First-principles data

With r2SCAN, we obtain for Cs₂RbAsBr₆ (space group Fm3̄m, #225) (+1.5% biaxial strain in the (001) plane) a mean atomic volume of 41.3 Å^3/atom.
With rev-vdW-DF2, we obtain for yellow indium(III) iodide a computed direct band gap of 1.843 eV.
With PBE, we obtain for KRbCd₂O₃ (space group R3̄m, #166) (at 1 GPa) a lattice parameter a of 6.767 angstrom, a cell parameter along the c axis of 14.33 angstrom, a theoretical density of 3.484 g/cm3, a nearest-neighbor distance averaged over all atoms of 2.414 angstrom, a smallest first-neighbour distance of potassium of 3.384 angstrom and a longest K–neighbour distance in the first coordination sphere of 3.384 angstrom.
With r2SCAN, we obtain for Ta₅WN₃ (space group Cm, #8) a lattice parameter a of 5.264 angstrom, a lattice constant b of 9.111 angstrom, a cell parameter along the c axis of 4.936 angstrom, a theoretical density of 15.86 g/cm3, a nearest-neighbor distance averaged over all atoms of 2.126 angstrom and a lattice angle β of the conventional cell of 90.36 degrees.
With PBEsol, we obtain for Ni₂Si (dinickel silicide) (space group P6̄2m, #189) (at 5 GPa) a mean atomic volume of 10.4 Å^3/atom. When Ni2Si (P63/mmc) at ambient pressure is measured, the volume is 10.51 Å³/atom (diffraction).
Calculations on m-hafnium oxide (-0.5% biaxial strain in the (100) plane) with optB86b-vdW yield a harmonic mean of the directional hole effective masses of 2.362 mₑ.
With WC, we obtain for NiCd₄ (space group I4/mmm, #139) a DOS near EF (about ±0.2 eV) of 0.467 states/eV per atom.
With LAK, we obtain for K₂SnGeCl₆ (space group Pm, #6) (+1.5% biaxial strain in the (100) plane) a conduction-band effective mass of 2.60 mₑ.
Calculations on LaAsP₂ (space group C2/m, #12) (-1.5% biaxial strain in the (010) plane) with r2SCAN yield a computed VBM–CBM gap of 0.00 eV.
Calculations on MgSc₂C₂ (space group P6̄m2, #187) with r2SCAN yield a mean atomic volume of 15.7 Å^3/atom.
Calculations on ordered NiGe₀.₅Si₀.₅ (space group Pmn2₁, #31) with PBEsol yield a formation energy of -0.47 eV atom⁻¹.
With HSE06@PBE, we obtain for AuGaZr2O6 (space group Pmm2) a computed direct band gap of 1.705 eV.